DFT results

| formula | space group | system | method | remark | result | lab value |
|---|---|---|---|---|---|---|
| HfNb3WC5 | R3m | +0.5% biaxial strain in the (0001) plane | DFT (PBEsol) | - | theoretical band-gap energy 0.00 eV | - |
| theta-TaN | P-6m2 | +2.4% biaxial strain in the (0001) plane, other dimensions held | DFT (PBEsol) | without LO-TO splitting | highest phonon wavenumber at q = 0 (without LO–TO splitting) 509 cm⁻¹ | - |
| diamond-cubic Ge | Fd-3m | - | GFN1-xTB (tight binding) | - | volume per atom 24.4 A^3/atom | volume = 22.63 Å³/atom (298 K, diffraction) |
| Mg2AsBr | R-3m | - | DFT (PBE) | - | formation energy -0.89 eV atom⁻¹ | - |
| LaSnAlTiO6 | F-43m | ε_[001] = -2.4%, uniaxial | DFT (PBEsol) | - | electron band mass 1.34 m_0 | - |
| ThMn12-type Be12Ti | - | ε_biax = +1.5% in the (100) plane | MACE-MPA-0 (machine-learned potential) | - | volume per atom 8.8 A^3/atom | - |
| GaBS2 | P-6m2 | -2.4% biaxial strain in the (0001) plane | rev-vdW-DF2 | - | strain perpendicular to the (0001) plane 0.773 % | - |
| La2GaInO6 | R-3 | - | MACE-MPA-0 (machine-learned potential) | - | volume per atom 13.2 A^3/atom | - |